Within HSE, neutral V_Se (site 3 of 4) in CdZnSSe in No. 160 (cell size N_atoms = 48) is found to have a calculated widest band gap in the vicinity of the Fermi level of 1.379 eV and a calculated energy of the lowest unoccupied state relative to the highest occupied state of 1.379 eV. Experiment gives Cd0.5Zn0.5S0.5Se0.5 (wurtzite, P63mc) a band gap of 2.43 eV (film, 300 K, optical transmission).
Ag_Pd in MgPd3Au3 in No. 176 (sublattice concentration 1/12) was studied in rMS-RPBEl, where its density of states within about 0.4 eV of the Fermi energy equals 0.350 states/eV per atom.
Within HSE, Au4AgCu2 in Pbam is found to have a density of states within about 0.4 eV of the Fermi energy of 0.257 states/eV per atom.
Within rSCAN, the RbSrSb(100) surface in No. 129 (8.4 Å slab) is found to have a calculated bandgap of 0.85 eV.